Simulation summary

Task: estimate the revTPSS result for Cu2La2O6Pb in I4/mmm.
Answer: N(E) within ~0.4 eV of EF 0.168 states/eV per atom

Q: What does rev-vdW-DF2 give for Hf2SSe3 in P3m1?
A: The formation energy per atom is -1.4 eV/atom.

Q: What does PET-OMAD-S (machine-learned potential) give for CuH2AsO4 in Pna21?
A: The mean atomic volume is 12 A^3/atom.

Q: What does PBE give for hexagonal magnesium diboride (under 6 GPa)?
A: The computed band gap Eg is 0.0 eV.
In experiments on MgB2 (P6/mmm) at ambient pressure, the band gap is 0 eV (a metal, no gap).

Q: What does PBE give for FeMnPdPt in Pmmm (with the lattice vectors of MnFePtNi)?
A: The magnetic moment is 1.7 Bohr magnetons per atom.

Task: estimate the PBE+D3(BJ) result for Ga4SSeTe2 in P3m1 (remark: without LO-TO splitting).
Answer: ω_max(Γ) 295 cm⁻¹

Q: What does HSE06@PBE give for CaSnO3 in R-3 (at 3 GPa)?
A: The computed direct gap Eg,dir is 5.216 eV.

Q: What does GW (G0W0@PBE) give for BaO3Sr2 in P-3m1?
A: The computed direct gap Eg,dir is 4.203 eV.

Q: What does PBEsol give for S2SeZn3 in Cm (-1.6% uniaxial strain parallel to [100])?
A: The hole effective mass mh* harmonically averaged over directions is 0.360 mₑ, the strain-induced change in total energy is 1.530 meV/atom and the σ_uniaxial (tensile > 0) is -1.435 GPa.

Q: What does PBE give for LaLu2O6Y in Pm?
A: The mean atomic volume is 14 A^3/atom.

Task: estimate the LDA result for C2Co3Mg2Ni3 in P-4m2 (biaxially strained by -1.5% in the (001) plane).
Answer: N(E) within ~0.2 eV of EF 0.517 states/eV per atom, strain-induced change in total energy 7.155 meV/atom and mean in-plane stress (negative in compression) -7.786 GPa

Task: estimate the PBEsol result for AgCsF3 in I4/mcm (biaxially strained by +2.4% in the (001) plane).
Answer: mean atomic volume 18 A^3/atom
In the lab, unstrained AgCsF3 (I4/mcm) shows a volume of 17.94 Å³/atom (diffraction).

Q: What does PBEsol give for Pb2HfSnO6 in Pmm2?
A: The formation energy per atom is -2.1 eV/atom.

Task: estimate the HSE06@PBE result for an ultrathin sheet of indium monotelluride (with the lattice vectors of InSe).
Answer: computed band gap Eg 1.8 eV

Q: What does PET-OMat-S (machine-learned potential) give for gallium nitride ([11-20] axis strained by +1.5%, remaining dimensions unchanged) (remark: without LO-TO splitting)?
A: The ω_max(Γ) is 661 cm⁻¹.
In experiments on unstrained GaN (P63mc), the highest zone-centre phonon is 692 cm⁻¹ (300 K, inelastic x-ray scattering).

Task: estimate the r2SCAN result for BiO10Sb2Ta in Pm (remark: doubtful).
Answer: N(E) within ~0.4 eV of EF 0.161 states/eV per atom

Task: estimate the PBE result for IInLiP in R3m.
Answer: me* 0.42 mₑ

Task: estimate the vdW-DF-C09 result for ClN2VZr in F222 (remark: doubtful).
Answer: N(E) within ~0.4 eV of EF 0.474 states/eV per atom

Q: What does PBEsol give for Cu2CoSiS4 in I-42m?
A: The mean atomic volume is 17 A^3/atom.
When it is measured, the volume is 17.87 Å³/atom (diffraction).

Task: estimate the SevenNet-l3i5 (machine-learned potential) result for Fe3Li3Se4 in Cm (biaxially strained by -4.5% in the (001) plane) (remark: doubtful: it relaxed to a cell whose proportions differ from the given one's by over 8%).
Answer: strain-induced change in total energy 16.20 meV/atom and mean in-plane stress (negative in compression) -2.823 GPa

Q: What does PET-OMat-S (machine-learned potential) give for KMgBi in P4/nmm (remark: without LO-TO splitting)?
A: The ω_max(Γ) is 234 cm⁻¹.

Q: What does PBEsol give for Nb5P6 in P6_3/mcm?
A: The N(E) within ~0.4 eV of EF is 0.476 states/eV per atom.

Task: estimate the LDA result for an ultrathin sheet of O6ReW (+4.8% in-plane biaxial strain) (remark: doubtful).
Answer: work function 6.2 eV

Task: estimate the r2SCAN result for SiYb in Cmcm (-0.8% uniaxial strain parallel to [100]).
Answer: mean atomic volume 23 A^3/atom

Q: What does PBEsol give for ZrSiC2 in P3m1 (P3m1 order with 12% unlike pairs)?
A: The mean atomic volume is 13 A^3/atom.

Task: estimate the PBEsol result for CuIn2Sn2 in I4/mmm.
Answer: formation energy per atom 0.0 eV/atom

Task: estimate the PBEsol result for Al4In2N5P in P3m1 (biaxially strained by -0.5% in the (0001) plane).
Answer: N(E) within ~0.4 eV of EF 0.047 states/eV per atom, strain-induced change in total energy 0.630 meV/atom and mean in-plane stress (negative in compression) -1.326 GPa

Q: What does CHGNet 0.3.0 (machine-learned potential) give for CrO6W in Fm-3m?
A: The longitudinal wave velocity of the polycrystalline aggregate is 7.108 km s⁻¹, the transverse elastic wave velocity in the polycrystal is 3.482 km s⁻¹ and the Debye temperature from elastic wave velocities is 493.0 K.

Q: What does PET-OMAD-S (machine-learned potential) give for Cl3InNa2 in P-3m1 (remark: without LO-TO splitting)?
A: The ω_max(Γ) is 224 cm⁻¹.

Task: estimate the PET-OMat-S (machine-learned potential) result for δ′-niobium nitride (biaxially strained by +0.5% in the (0001) plane).
Answer: mean atomic volume 11 A^3/atom
In experiments on unstrained NbN (P63/mmc), the volume is 10.55 Å³/atom (diffraction).

Task: estimate the PBE result for As4Cd3Li4Zn in P-43m (under 4 GPa).
Answer: hole effective mass mh* harmonically averaged over directions 0.076 mₑ

Q: What does PBEsol give for Sc6FeSb2 in P-62m?
A: The N(E) within ~0.2 eV of EF is 0.967 states/eV per atom.